Calculated properties

Compound	Space group	System	observed	Functional	Remark	Result
tetragonal As2GaNi7	I4/mmm, No. 139	-	-	MACE-MPA-0 (machine-learned potential)	-	volume 12.8 Å³ per atom
orthorhombic Ga2LaMg5	Immm, No. 71	-	-	GGA-PBEsol	-	volume 22.6 Å³ per atom
trigonal Br6KV2	P-31m, No. 162	collinear AFM, moments changing sign from one (11-20) plane to the next	-	r²SCAN	-	volume 31.5 Å³ per atom
β-MgMoO4	C2/m	-2.25% biaxial strain in the (001) plane, other dimensions held	unstrained MgMoO4 (C2/m): band gap 4.97 eV (single crystal, optical absorption edge)	GGA-PBEsol	-	theoretical direct band gap 3.642 eV
tetragonal HgSe2Sn	I-42d, No. 122	-	-	GGA-PBEsol	-	formation energy from the elements -0.13 eV per atom
trigonal Al2C2Cr3Hf	P3m1, No. 156	-	-	GGA-PBEsol	-	volume 12.1 Å³ per atom
orthorhombic Al6CuPt3Ti2	Cmmm, No. 65	-	-	EAM (force field)	doubtful: it relaxed to a cell whose proportions differ from the given one's by over 8%	lowest Γ-point phonon frequency excluding acoustic modes (imaginary reported as negative) 58.48 1/cm
triclinic Ge4SSeSn4Te6	P-1, No. 2	-	-	HSE	-	theoretical direct band gap 0.435 eV
monoclinic Mn2Mo	C2/m, No. 12	-	-	r²SCAN	doubtful	volume 14.2 Å³ per atom
MgSn3O4	P4mm	at 2 GPa	-	DFT-LDA	-	theoretical direct band gap 1.770 eV
cubic H6K2Pd	Fm-3m, No. 225	-	-	r²SCAN	-	CBM effective mass 0.59 m0
chalcopyrite zinc silicon phosphide	-	(110) plane strained biaxially by -1.6%	unstrained ZnSiP2 (I-42d): hole mass 0.4 m_e	GLLB-SC	-	orientationally averaged effective hole mass (harmonic average) 0.319 m0